Calculated properties

triclinic C<sub>30</sub>H<sub>24</sub>N<sub>6</sub> [P-1, no. 2]; r2SCAN+rVV10 shifted to the HSE06 gap; long-wavelength limit of the optical refractive index n<sub>∞</sub> 1.97; optical permittivity ε<sub>opt</sub> 3.90; refractive index at 589 nm 2.31; Δn (long-wavelength limit) 0.710; Δn at 589 nm 1.365; direct absorption onset at α = 1 μm⁻¹ 2.57 eV
trigonal Fr<sub>3</sub>Lu(PO<sub>4</sub>)<sub>2</sub> [P-3m1, no. 164]; r2SCAN+SOC; valence-band spin splitting Δ<sub>v</sub> 0.00 meV; k-linear spin-splitting coefficient of the valence band 0.00 eV Å; conduction-band spin splitting 0.00 meV; spin-splitting parameter α of the conduction band 0.00 eV Å
Sc2Ti4Sn3C3 [C2/c]; r²SCAN; V<sub>zz</sub> at the Sc nucleus 1.33 ×10²¹ V/m²; EFG asymmetry (Sc) 0.47; magnitude of e²qQ/h at the Sc site 7.10 MHz; highest NQR transition frequency for Sc 1.49 MHz
orthorhombic MgAgAu [Imm2, no. 44]; r²SCAN; elastic tensor component C<sub>11</sub> 95.3 GPa; elastic tensor component C<sub>12</sub> 92.1 GPa; elastic tensor component C<sub>13</sub> 79.5 GPa; elastic tensor component C<sub>22</sub> 98.1 GPa; elastic tensor component C<sub>23</sub> 90.5 GPa; elastic tensor component C<sub>33</sub> 136 GPa
NiRh4Ir [C2/c]; r2SCAN+SOC; magnetocrystalline anisotropy energy per unit volume 0.57 MJ/m³; magnetocrystalline anisotropy energy 0.095 meV per magnetic atom; anisotropy field B<sub>a</sub> 4.0 T; magnetic hardness parameter 2.38; theoretical limit of the magnetic energy product (BH)_max 25 kJ/m³; net spin magnetization 0.35 T
tetragonal BaSr<sub>2</sub>Al [P4mm, no. 99]; r²SCAN; G 11.7 GPa; Young's modulus of elasticity 28.3 GPa; Poisson's coefficient ν 0.21; density 3.08 g/cc; bulk modulus 16.0 GPa; A<sub>U</sub> 0.12
cubic Zr<sub>3</sub>Pt [Pm-3n, no. 223]; r²SCAN; C<sub>abs</sub>/V of a small sphere in water (400–700 nm) 15 μm²/μm³; C<sub>abs</sub>/V of a small sphere in water (700–1350 nm) 3.7 μm²/μm³
monoclinic YbAu<sub>2</sub>In<sub>4</sub> [P2<sub>1</sub>/m, no. 11]; r²SCAN; average QTAIM atomic volume of Yb 17.8 Å^3; average QTAIM atomic volume of Au 26.4 Å^3; average QTAIM atomic volume of In 22.4 Å^3
orthorhombic AgInGa<sub>6</sub> [Pmm2, no. 25]; r²SCAN; C<sub>abs</sub>/V of a small sphere in water (400–700 nm) 5.0 μm²/μm³; C<sub>abs</sub>/V of a small sphere in water (700–1350 nm) 1.8 μm²/μm³
TlCaNdCl6 [P-31c]; r2SCAN+rVV10 shifted to the HSE06 gap (remark: 4f levels left out); direct absorption onset at α = 1 μm⁻¹ 5.41 eV; calculated blueshift of the absorption onset from the bandgap 0.25 eV; direct absorption onset at α = 10 μm⁻¹ 5.56 eV; α at 589 nm (direct transitions only) 0.00 per μm; maximum theoretical PV efficiency for a 0.5-micrometer-thick absorber (direct absorption only) 0.0 %
V5Mo3 [P4/mmm]; r²SCAN; average QTAIM atomic volume of V 11.6 Å^3; average QTAIM atomic volume of Mo 18.0 Å^3
Y2MnSi2 [C2/m]; r²SCAN; highest spin moment in any atom-centred sphere 3.47 Bohr magnetons
monoclinic La<sub>8</sub>CoAu<sub>2</sub> [C2/m, no. 12]; r²SCAN; density of states at the Fermi level 0.98 per eV per atom
ZrMn6Ge6 [Immm]; r²SCAN; V/N 14.2 A^3/atom [experiment: ZrMn6Ge6 (P6/mmm): volume = 14.27 Å³/atom (diffraction)]
orthorhombic Nd<sub>2</sub>NCl<sub>3</sub> [Pbcn, no. 60]; r²SCAN (remark: 4f levels left out); calculated minimum vertical gap between the valence and conduction bands 3.83 eV
triclinic ZnInAlTe<sub>2</sub>Se<sub>2</sub> [P1, no. 1]; r2SCAN+rVV10 shifted to the HSE06 gap; calculated blueshift of the absorption onset from the bandgap 0.15 eV; direct absorption onset at α = 10 μm⁻¹ 2.82 eV; α at 589 nm (direct transitions only) 0.00 per μm; maximum theoretical PV efficiency for a 0.5-micrometer-thick absorber (direct absorption only) 16.9 %